DFT (PBEsol) predicts that Hg2Ge2P3Sb [C2] (lattice fixed to that of Cd2Ge2P3Sb) (remark: without LO-TO splitting) has an ω_max(Γ) of 359 1/cm. mBEEF gives α-quartz germanium dioxide [P3_121] (uniaxial [1-100] strain of +0.8%) an average volume per atom of 14.1 Å3/atom. Measurements on unstrained GeO2 (P3121) find a volume of 13.54 Å³/atom (298 K, diffraction). DFT-LDA gives rhombohedral LaCuO3 a N(E) within ~0.2 eV of E_F of 0.273 states/eV per atom. HSE06+BSE gives Mg7HgO8 [Pmmm] an electron–hole binding energy of the lowest direct excitonic state of 0.992 eV and a n at 589 nm including e–h interaction of 1.937. DFT (r2SCAN) gives SbAlO3 [Pm-3m] a density of 6.321 g/cc, an average distance from each atom to its closest neighbor of 2.017 Å, a cell length a of 3.725 Å and a ⟨d_NN⟩ (Sb site, 12-fold coordination) of 2.634 Å. hybrid DFT (HSE06) gives IrRh5Ni3 [P31m] a theoretical E_g of 0.00 eV. DFT (PBEsol) predicts that bismuth antimonate [Cmc2_1] has a theoretical minimum direct energy gap of 2.766 eV. DFT (PBEsol) gives elpasolite-type Cs2NaAlF6 (+1% equibiaxial strain in (001)) an E(ε) − E(0) of 0.443 meV/atom and a ⟨σ_∥⟩ (tension positive) of 0.444 GPa. hybrid DFT (HSE06) predicts that germanium carbide [P-6m2] has a theoretical E_g of 1.25 eV. DFT (PBEsol) gives BaZn2GaSn [I4mm] an in-plane ρ_0 × λ (⊥ c) of 17.47 10⁻¹⁶ Ω m², a product of resistivity and electron mean free path along the c direction of 18.38 10⁻¹⁶ Ω m², a ν_VRH of 0.271, a longitudinal wave speed c_L in a polycrystal of 3.720 km s⁻¹, a polycrystalline shear wave velocity of 2.086 km s⁻¹ and a Debye temperature from elastic constants of 243.2 K. hybrid DFT (HSE06) predicts that Cs2AuBr [Cmcm] has an average volume per atom of 46.7 Å3/atom. B3LYP predicts that wulfenite (lead molybdate) [I4_1/a] (under 12 GPa) has an average volume per atom of 13.7 Å3/atom. When PbMoO4 (I41/a) at ambient pressure is measured, the volume is 14.90 Å³/atom (diffraction). DFT-LDA gives ZrTiTe4 [C2/m] an average volume per atom of 27.1 Å3/atom. hybrid DFT (HSE06) gives CdO [R3m] a theoretical E_g of 1.04 eV. In experiments on CdO (Fm-3m), the optical gap is 2.5 eV. vdW-DF3-opt2 gives MgSc2Ti [P4/mmm] a theoretical E_g of 0.00 eV. DFT (PBEsol) gives Ni3In2Ge [P6/mmm] a c33 of 234.7 GPa, a c44 of 48.32 GPa, a ν_VRH of 0.321, a longitudinal wave speed c_L in a polycrystal of 4.889 km s⁻¹, a polycrystalline shear wave velocity of 2.508 km s⁻¹ and a Debye temperature from elastic constants of 333.1 K. optB86b-vdW predicts that Mg6AgGa [I4/mmm] has an E_form of -0.08 eV atom⁻¹. DFT (PBEsol) gives BaSrH3Br [C2/m] a K_0 of 36 GPa. DFT (PBEsol) gives LiPd2H [Fd-3m] a longitudinal wave speed c_L in a polycrystal of 4.040 km s⁻¹, a polycrystalline shear wave velocity of 1.428 km s⁻¹ and a Debye temperature from elastic constants of 196.5 K. DFT (r2SCAN) gives SrAc2S2H4 [I4/mmm] a theoretical E_g of 1.72 eV. DFT (PBEsol) predicts that LaGa2Ge2 [P-3m1] has an electrical resistivity at 300 K of 36.9 uOhm cm. DFT (r2SCAN) predicts that Ga2SeSTe [Cc] (remark: without LO-TO splitting) has an ω_max(Γ) of 354 1/cm. SevenNet-0 (machine-learned potential) gives In4NPAs2 [R3m] (remark: without LO-TO splitting) an ω_max(Γ) of 459 1/cm. r2SCAN+SOC gives SrAg2InGe [Imm2] a N(E) within ~0.2 eV of E_F of 0.375 states/eV per atom.